* Pb3HgSTe3 (Amm2): PET-OMAD-S (machine-learned potential) bulk modulus B 30 GPa
* WMoRu3Rh3 (Amm2): r2SCAN+SOC average DOS within approximately ±0.2 eV of the Fermi level 0.573 states/eV per atom
* orthorhombic perovskite potassium metaniobate, (010) in-plane biaxial strain of +0.8%: MS-B86bl calculated E_gap 2.72 eV
* LaPdMnGe2 (I-4m2): DFT-HSE06 net spin moment 0.89 μB per atom
* LaTlS2 (R-3m): HSE03 calculated minimum direct band gap 3.069 eV
* SrPbAlNbO6 (F-43m): DFT-r2SCAN average volume per atom 11.9 A^3/atom
* Pb4SSe2Te (R3m): HISS+SOC calculated E_gap 0.34 eV
* CdGaAsS (R3m): HLE16 calculated E_gap 1.15 eV
* Mo2SSeTe2 (P3m1): HSE06+D3(BJ) average volume per atom 20.1 A^3/atom
* ordered Si0.125Ge0.875 (P-4m2): HISS average volume per atom 22.1 A^3/atom
* M'-gadolinium orthotantalate, (001) in-plane biaxial strain of -2%: PET-OMat-S (machine-learned potential) strain energy 7.945 meV/atom, mean in-plane stress (negative in compression) -5.095 GPa
* Fe5Ga (Cmmm): MS-PBEl (remark: doubtful: it includes the strain energy of another functional's geometry) formation energy per atom -0.10 eV atom⁻¹
* Cu5SbTe2 (I4/mmm): r2SCAN+rVV10 calculated E_gap 0.00 eV
* LaCoNiAs2 (I-4m2), uniaxial ε_[001] = -3%, ε⊥ = 0: PBEsol+SOC calculated E_gap 0.00 eV
* MgSiSe3 (R-3): DFT-PBEsol (remark: doubtful) average high-frequency dielectric constant 10.27, polarization-averaged long-wavelength refractive index 3.205
* CaMgBiH (P4/nmm): DFT-HSE06 formation energy per atom -0.61 eV atom⁻¹
* TeSeO6 (R-3): evGW0@r2SCAN calculated minimum direct band gap 3.057 eV
* ZrGeO4 (Pmn21): PET-OMat-S (machine-learned potential) (remark: without LO-TO splitting) highest Γ-point phonon frequency 760 1/cm; vs expt.: ZrGeO4 (I41/a): highest zone-centre phonon = 802 cm⁻¹ (powder, Raman spectroscopy)
* Zr2Ge (I4/mcm): MACE-MPA-0 (machine-learned potential) (remark: without LO-TO splitting) highest Γ-point phonon frequency 204 1/cm
* ordered FrBa0.5Sr0.5F3 (Fm-3m): DFT-HSE06 a-axis length 9.900 Å, density 5.374 g/cm^3, mean nearest-neighbour distance 2.635 Å, minimum first-shell distance around Fr 3.501 Å, longest Fr bond length in the first coordination shell 3.501 Å
* Rb2NaIrCl6 (Fm-3m): vdW-DF3-opt2 formation energy per atom -1.55 eV atom⁻¹
* Ag3AuSe2 (R32), in the Ag3AuS2 lattice: DFT-r2SCAN calculated E_gap 1.05 eV; vs expt.: unstrained Ag3AuSe2 (I4132): band gap = 0.9 eV (powder, diffuse reflectance)
* HfTaWMo (Pmmm), in the TiTaWMo lattice: DFT-PBEsol average DOS within approximately ±0.2 eV of the Fermi level 1.075 states/eV per atom, average vF 5.642 10⁵ m/s, free-carrier plasma energy averaged over all directions 8.839 eV, bulk resistivity × MFP, directional mean 4.545 10⁻¹⁶ Ω m²
* BaMgAl3 (I-4m2), in the BaMgGa3 lattice: AM05 average DOS within approximately ±0.2 eV of the Fermi level 0.363 states/eV per atom
* Sc2Ni2Te (P-6m2), in the Y2Ni2Te lattice: DFT-PBEsol (remark: doubtful) average DOS within approximately ±0.2 eV of the Fermi level 1.304 states/eV per atom
* ordered In0.75Ga0.25P0.75As0.25 (Cm): DFT-PBEsol average volume per atom 24.6 A^3/atom
* Sn7Ge (Cm), at 4 GPa: DFT-r2SCAN (remark: without LO-TO splitting) highest Γ-point phonon frequency 232 1/cm
* NbVMn2 (Cmmm): DFT-r2SCAN average volume per atom 12.9 A^3/atom
* ordered Mg0.2Zn0.8Se0.4Te0.6 (R3m): HSE12 calculated E_gap 1.87 eV
* CuGaSeTe (I2_12_12_1), +2.4% equibiaxial strain in (100), other strain components zero: DFT-r2SCAN mean nearest-neighbour distance 2.518 Å, minimum first-shell distance around Ga 2.506 Å, longest Ga bond length in the first coordination shell 2.651 Å
* Ni7Ag (Fm-3m): r2SCAN-L (remark: doubtful) average DOS within approximately ±0.2 eV of the Fermi level 1.332 states/eV per atom
* K3Pr2YS6 (C2/m): DFT-PBEsol average volume per atom 26.2 A^3/atom